First-principles data

PuCo2 (space group Fd-3m) was studied in DFT (r2SCAN) (remark: doubtful), where its atomic volume equals 15 Å3/atom. When it is measured, the volume is 14.55 Å³/atom (diffraction).